MnFe$_{2}$As$_{3}$ in P6$_{3}$/mmc, no. 194 | DFT (r2SCAN) | net spin moment: 0.00 μ_B/atom
LiPrSn in P6$_{3}$mc, no. 186 | DFT (r2SCAN) (remark: 4f moments left out) | net spin moment: 0.00 μ_B/atom
LiCu3O4 in Pm-3n, compare: mixture | DFT (PBE) | volume per atom (PBE): 9.88 Å³/atom | ΔE$_{f}$ (PBE): -0.816 eV atom⁻¹ | PBE maximum on-site magnetic moment: 0.00 μ_B
CaZr$_{2}$N$_{2}$ in P-3m1, no. 164 | DFT (r2SCAN) | theoretical density: 5.25 g/cc | cohesive energy per atom: 5.93 eV atom⁻¹ | DOS(E$_{F}$): 0.422 per eV per atom
ScGaTe$_{3}$ in P3m1, no. 156 | r2SCAN+D4 | mean atomic volume: 31.1 Å³/atom
NaCaSiO3(OH) in P21 | DD-r2SCANH | DD-r²SCANH E$_{g}$(min. direct) − E$_{g}$(fundamental): 0.00 eV
Mg$_{3}$FeAl$_{9}$Si$_{5}$ in P-62m, no. 189 | DFT (PBE) | mean atomic volume: 16.7 Å³/atom [experiment: volume = 16.80 Å³/atom (diffraction)]
AgS$_{4}$ in C2/c, no. 15 | DFT (PBE) | mean atomic volume: 30.9 Å³/atom
TaNi$_{2}$Zn in Fm-3m, no. 225 | DFT (r2SCAN) | shear modulus μ: 57.5 GPa | Young's modulus E: 158 GPa
LiAlO$_{2}$ (lithium aluminium oxide) in Cccm, no. 66 | DFT (r2SCAN) | ΔE$_{f}$: -2.94 eV atom⁻¹ [experiment: LiAlO2 (phase not stated): formation enthalpy = -1190 kJ/mol (298 K)]
TaMo2O6 in Pc | r2SCAN+U | mean atomic volume: 11.9 Å³/atom
Li4Ni5Al11 in I4/m | DFT (PBE) | mean atomic volume: 12.9 Å³/atom
BaNb$_{2}$P$_{2}$ in I4/mmm, no. 139 | DFT (r2SCAN) | mean atomic volume: 22.4 Å³/atom
Ga$_{3}$O$_{3}$(PO$_{4}$) in R3m, no. 160 | DFT (PBE) | calculated minimum direct band gap: 3.13 eV
CsY(SeO3)2 in P63mc | DFT (PBE) | calculated E$_{gap}$: 4.34 eV
TlLuSe2 in R-3m, compare: mixture | PBEsol against the same mixture | formation energy with respect to competing phases (PBEsol): -60 meV atom⁻¹
Fe3GaAs in P-6m2 | DFT (PBE) | theoretical density: 7.57 g/cc | energy relative to competing phases: 159 meV atom⁻¹ | cohesive energy per atom: 4.08 eV atom⁻¹ | DOS(E$_{F}$): 0.71 per eV per atom
Mg2InSbTe2 in P3m1 | DFT (r2SCAN) | ΔE$_{f}$: -0.75 eV atom⁻¹
RbBiMgNiO6 in P312 | r2SCAN+rVV10 | calculated E$_{gap}$: 2.16 eV
NaTlSe$_{2}$ in I4/mcm, no. 140 | r2SCAN+rVV10 | theoretical density: 6.26 g/cc | cohesive energy per atom: 2.89 eV atom⁻¹
V2OBr2 in Fddd | r2SCAN+U | theoretical density: 4.90 g/cc
AlB2-type ScB2 in P6/mmm | DFT (r2SCAN) | theoretical density: 3.67 g/cc | energy relative to competing phases: -463 meV atom⁻¹ | cohesive energy per atom: 6.37 eV atom⁻¹ | DOS(E$_{F}$): 0.28 per eV per atom [experiment: density = 3.642 g/cm³ (AlB2 type)]
Na-ordered γ-Co$_{2}$NaO$_{4}$ | r2SCAN+rVV10 | incompressibility: 108 GPa
ScCrF$_{5}$ in C2/m, no. 12 | r2SCAN+U+rVV10 (remark: the magnetic order is undecided) | net spin moment: 0.57 μ_B/atom